Simulation summary

crystal  space group  system  experiment  method  remark  result
Al3C  R-3m  -  -  BEEF-vdW  -  atomic volume 13 A^3/atom
ordered Mg0.5Zn0.5SnAs2  I-4  -  -  LC-ωPBE  -  calculated electronic band gap 5.5 eV
Na2InAsI6  R3  -  -  r2SCAN  -  frequency of the lowest Γ-point optical mode (negative values denote imaginary frequencies) 31.24 1/cm
ordered Cd0.5Zn0.5Se  Pmc2_1  -  Cd0.5Zn0.5Se (alloy, F-43m): band gap = 2.1 eV (experimental value quoted from Adachi's 2009 compilation)  DD-r²SCANH  -  calculated minimum direct band gap 2.233 eV
TiRuRhGe  F-43m  -  -  HSE06  -  frequency of the lowest Γ-point optical mode (negative values denote imaginary frequencies) 74.03 1/cm
HfZrSnS6  R3  at 1 GPa  -  r²SCAN+D3(BJ)  -  frequency of the lowest Γ-point optical mode (negative values denote imaginary frequencies) 50.13 1/cm
ordered Hf0.5Zr0.5O2  Pmn2_1  -  -  r2SCAN  -  atomic volume 10 A^3/atom
ordered Zr2BSn0.5Ge0.5  P-6m2  -  -  SCAN  -  calculated electronic band gap 0.0 eV
Sc2Ni2Te  P-6m2  -  -  RPA@r²SCAN  doubtful: it includes the strain energy of another functional's geometry  formation energy per atom -0.7 eV atom⁻¹
wakefieldite (yttrium orthovanadate)  -  -  volume = 13.28 Å³/atom (diffraction)  PBEsol  -  atomic volume 13 A^3/atom
SrZrF6  Fm-3m  -  -  PBEsol  -  atomic volume 22 A^3/atom
EuGe2-type barium disilicide  -  -1.5% biaxial strain in the (0001) plane  unstrained BaSi2 (P-3m1): volume = 25.20 Å³/atom (diffraction)  r²SCAN+D3(BJ)  -  atomic volume 25 A^3/atom
ordered GaMo0.5W0.5O4F  P-4m2  +1.6% uniaxial strain along [100]  -  r2SCAN  -  atomic volume 13 A^3/atom
Sr4TeSI2  P2/m  -  -  PBEsol  -  formation energy per atom -1.7 eV atom⁻¹
plumbic chloride  C2/c  at 3 GPa  -  r²SCAN+D3(BJ)  -  frequency of the lowest Γ-point optical mode (negative values denote imaginary frequencies) 38.75 1/cm
ordered Na0.5K0.5In0.5Ga0.5F3  F-43m  -  -  HSE06  -  calculated electronic band gap 5.2 eV